Within vdW-DF3-opt2, Ni2TiIn (space group Fm-3m) is found to have a V/N of 14.0 A^3/atom.
α-zinc phosphide (r²SCAN-relaxed geometry) was studied in evGW0, where its calculated E_gap equals 1.29 eV. As measured, Zn3P2 (P42/nmc) has a band gap of 1.5 eV (tetragonal, direct).
Ca4PrO(BO3)3 (space group Cm) was studied in DFT (PBE), where its V/N equals 13.2 A^3/atom. When it is measured, the volume is 13.05 Å³/atom (296 K, diffraction).
Within r²SCAN0, BiTeI (bismuth telluride iodide) (space group P3m1) (remark: without LO-TO splitting) is found to have a highest phonon wavenumber at q = 0 (without LO–TO splitting) of 157 cm⁻¹. Measurements on it find a highest zone-centre phonon of 150 cm⁻¹ (trigonal layered ambient-pressure phase, single crystal, polarised Raman spectroscopy).
Cu2Mg (space group Fd-3m) was studied in r²SCAN, Reuss's bound at 300 K, where its bulk modulus B equals 97 GPa. In the lab, it shows a bulk modulus of 88 GPa (single crystal, 300 K, adiabatic, from single-crystal elastic constants).
Within hybrid DFT (HSE06), neodymium aluminate perovskite (space group R-3c) (remark: 4f levels left out) is found to have a calculated E_gap of 5.84 eV.
alpha-Fe2O3 (space group R-3c) was studied in B3LYP, where its modulus of elasticity in shear (isotropic) equals 85.3 GPa, its tensile modulus (isotropic) equals 224 GPa, its isotropic Poisson's ratio equals 0.316, its stiffness matrix element C11 equals 348 GPa, its stiffness matrix element C12 equals 162 GPa and its stiffness matrix element C13 equals 128 GPa. In the lab, it shows a shear modulus of 95.2 GPa (hematite, isotropic polycrystalline average), a Young's modulus of 228 GPa (298 K), a Poisson's ratio of 0.318 (hematite, sample density 5.007 g/cm3, from sound velocities) and a C11 of 355.9 GPa (single crystal, 298 K, ultrasonic).
inverse spinel ferrosoferric oxide was studied in HSEsol, where its heat of formation equals -1.75 eV per atom. As measured, it has a formation enthalpy of -1118.4 kJ/mol.
Within hybrid DFT (HSE06), Ba2BiInSe5 (space group Cmc21) is found to have a calculated E_gap of 1.82 eV. Experimentally, it has a band gap of 1.4 eV.
Within LAK, BFe2O12P3 (space group P63/m) (remark: in its own antiferromagnetic order) is found to have a magnetic moment per atom of 0.00 μB/atom.
Within RPA, chlorargyrite (silver(I) chloride) (r²SCAN-relaxed geometry) is found to have a binding energy per atom relative to free atoms of 2.56 eV per atom. When AgCl (Fm-3m) is measured, the cohesive energy is 127 kcal/mol (six-coordinate structure).
YGG (yttrium gallium garnet) was studied in rev-vdW-DF2, where its bulk modulus B equals 163 GPa. Experimentally, Y3Ga5O12 (Ia-3d) has a bulk modulus of 175 GPa (garnet, single crystal, from measured elastic constants, Brillouin scattering).
marcasite-type OsP2 (space group Pnnm) was studied in DFT (PBEsol), where its heat of formation equals -0.60 eV per atom. When it is measured, the formation enthalpy is -0.477 eV/atom (298 K).
C15 ZrMo2 (space group Fd-3m) was studied in hybrid DFT (HSE06), where its unit-cell edge length a equals 7.561 Å. As measured, it has a = 7.587 Å (MgCu2 type (C15)).
NiTa2O6 (nickel tantalate) (space group P42/mnm) was studied in HSEsol, where its unit-cell edge length a equals 4.692 Å and its c equals 9.034 Å. In the lab, it shows a = 4.7, c = 9.1 Å (trirutile).
Within HSE06+D3, β-thorium disilicide is found to have a unit-cell edge length a of 4.045 Å and a c of 4.101 Å. As measured, it has a = 4.136, c = 4.126 Å (AlB2 type, high-temperature phase).
Tl2SeO4 (space group Pnma) was studied in PBE+D3 (remark: D3 may have made this false), where its V/N equals 20.7 A^3/atom. Experimentally, Tl2SeO4 (Pnma) has a volume of 18.91 Å³/atom (diffraction).
Within vdW-DF2, defect chalcopyrite mercury thiogallate is found to have a heat of formation of -0.53 eV per atom.
Within PBE0, skutterudite cobalt triarsenide is found to have a heat of formation of -0.26 eV per atom.
Cs2Hg3S4 (space group Ibam) (using the r2SCAN-rVV10 relaxed structure) was studied in DD-r²SCANH with spin-orbit coupling, where its calculated E_gap equals 3.51 eV. In experiments on it, the band gap is 2.81 eV (direct).
hcp Tc (space group P63/mmc) was studied in vdW-DF-cx, where its unit-cell edge length a equals 2.729 Å and its c equals 4.366 Å. Measurements on Tc (P63/mmc) find a = 2.74, c = 4.4 Å (cph).
FeO4Sb2 (space group P42/mbc) was studied in r²SCANh, where its unit-cell edge length a equals 8.658 Å and its c equals 5.876 Å. Experimentally, it has a = 8.609, c = 5.917 Å (tetragonal).
spinel silver(I) molybdate was studied in r²SCANh, where its heat of formation equals -1.30 eV per atom. Experimentally, Ag2MoO4 (Fd-3m) has a formation enthalpy of -840.6 kJ/mol, or -1.245 eV/atom (298.15 K).
Within PBE+D3, MoF5 (molybdenum pentafluoride) (space group C2/m) (remark: D3 may have made this false) is found to have a unit-cell edge length a of 9.707 Å, a unit-cell parameter b of 14.393 Å, a c of 5.279 Å and a β of 94.79 degrees. Measurements on it find a = 9.472, b = 14.12, c = 5.086 Å (single crystal, 100 K, single-crystal XRD, on the paper's own axes).